- cubic HgSr (Pm-3m): PBE volume 33 Å3/atom; vs measured: volume 30.16 Å³/atom (diffraction)
- CsCl-type ZnAg: r2SCAN+D3(BJ)-ATM volume 15 Å3/atom; vs measured: volume 15.72 Å³/atom (diffraction)